Calculated properties

1. SbNTe [P2$_1$/c, monoclinic], +1% equibiaxial strain in (001): PET-OMat-S+D3(BJ) (machine-learned potential) (remark: doubtful: it relaxed to a cell whose proportions differ from the given one's by over 8%) total energy per atom referenced to zero strain 1.071 meV atom⁻¹, ⟨σ$_∥$⟩ (tension positive) 0.032 GPa
2. NiAu$_2$Cu [Pmmm, orthorhombic]: r2SCAN (remark: without LO-TO splitting) highest Γ-point phonon frequency 210 1/cm
3. AlTaO4 [Cmmm]: PBEsol Debye temperature from elastic constants 628.1 K
4. BaGeS$_2$ [Pm, monoclinic]: PBEsol (remark: doubtful) mean clamped-ion dielectric constant 8.688, directionally averaged lattice thermal conductivity κ$_L$ at 300 K 2.289 W/(m·K), orientation-averaged phonon thermal conductivity at 300 K for isotopically pure material 2.313 W/(m·K), isotropically averaged refractive index n(λ → ∞) 2.947
5. La$_2$CoGe [R3m, rhombohedral]: r2SCAN DOS near E$_F$ (about ±0.2 eV) 0.884 states/eV per atom, average electron speed at the Fermi level 2.229 10⁵ m/s
6. tetragonal manganese mononitride, +0.8% equibiaxial strain in (001): SCAN net magnetization 0.0 Bohr magnetons per atom
7. LaCu$_2$Ga$_2$ [I4/mmm, tetragonal]: LDA volume per atom 17 A^3/atom
8. Si$_3$GeSn$_2$ [P3m1, trigonal]: GAM ΔE$_f$ 0.2 eV atom⁻¹
9. Na$_2$CdSnSe$_3$S [P1, triclinic]: HSE06 (remark: doubtful: it includes the strain energy of another functional's geometry) energy of mixing ΔE$_{mix}$ (reference states: Na$_2$CdSnS$_4$ and Na$_2$CdSnSe$_4$, both in space group I$\bar{4}$) 1.128 meV atom⁻¹
10. PbTiF$_6$ [Fm$\bar{3}$m, cubic], uniaxially strained by +1.5% along [001]: PBEsol volume per atom 20 A^3/atom
11. SnGe$_9$ [Imm2, orthorhombic]: SCAN theoretical band-gap energy 0.0 eV [experiment: Ge0.9Sn0.1 (alloy, Fd-3m): smallest direct gap 0.53 eV (film, 59 nm, 82 K, photovoltage spectroscopy)]
12. BiSb$_3$O$_8$ [C2, monoclinic]: r²SCAN+D4 mean clamped-ion dielectric constant 4.889, isotropically averaged refractive index n(λ → ∞) 2.211